crystal & symmetry & case & theory & remark & result & measured \\
\hline
zinc-blende GaP & F-43m & - & GW (G0W0 from PBE) & - & calculated band gap 2.30 eV & band gap 2.26 eV (300 K) \\
SrFe2O3 & Cmmm & - & PBEsol & - & density 5.367 g/cm³; mean distance to the nearest neighbour 2.018 Å; lattice constant a 3.846 Å; lattice constant b 11.45 Å; lattice constant c 3.475 Å; mean distance from the Fe site to its 4 nearest neighbours 1.914 Å & - \\
NiCu2Zn & P4/mmm & - & optB88-vdW & - & density of states within about 0.2 eV of the Fermi level 0.282 states/eV per atom; mean Fermi velocity 6.375 10⁵ m/s & - \\
TiSnS4 & Imma & uniaxial ε_[100] = +2%, ε⊥ = 0 & PET-OMAD-S (machine-learned potential) & - & energy relative to the unstrained cell 2.351 meV/atom; uniaxial stress, positive in tension 1.740 GPa & - \\
BaFe2PAs & I4mm & ε_biax = -1.5% in the (110) plane & PET-MAD-S 1.6 (machine-learned potential) & - & volume 18.3 Å³ per atom & - \\
Ga2AlN3 & P3m1 & - & PET-MAD-S 1.6+D3(BJ) (machine-learned potential) & - & shear modulus (Hill average) 118.1 GPa; Young's modulus (Hill average) 295.5 GPa; elastic constant C11 392.0 GPa; elastic constant C12 117.7 GPa; elastic constant C13 82.63 GPa; elastic constant C33 428.5 GPa & - \\
SrSn2As2 & R-3m & +1.6% biaxial strain in (0001), no Poisson relaxation & MACE-MPA-0 (machine-learned potential) & without LO-TO splitting & highest zone-center phonon 171 cm⁻¹ & - \\
cubic BaNbO3 & - & - & PBE & - & volume 14.1 Å³ per atom & volume 13.18 Å³/atom (diffraction) \\